Simulation summary

formula & case & functional & volume [Å³ per atom] & experiment \\
\hline
zincblende CuBr & ε_[111] = -1%, uniaxial & optB86b-vdW & 22.6 & unstrained CuBr (F-43m): volume 23.09 Å³/atom (diffraction) \\